DFT results

* ceria (CeO2) [Fm-3m], C_O, 2.5% C: PBEsol+SOC calculated largest spacing between adjacent energy levels near the Fermi level 0.620 eV, calculated HOMO-LUMO gap 0.222 eV [lab value: undoped CeO2 (Fm-3m): band gap 3.19 eV]
* clinopyroxene MgGeO3 [C2/c], Mo substituting for Mg (site 2 of 2), 8.33% Mo: HSE06 (remark: doubtful: the moment doesn't fit the electron count, so bands are partly filled on this k-mesh) calculated largest spacing between adjacent energy levels near the Fermi level 2.172 eV, calculated HOMO-LUMO gap 0.000 eV, net spin magnetic moment per cell 2.5 μB, largest on-site spin moment 1.919 μB [lab value: undoped MgGeO3 (Pbca): optical gap 5.68 eV (polycrystal, 295 K, diffuse reflectance)]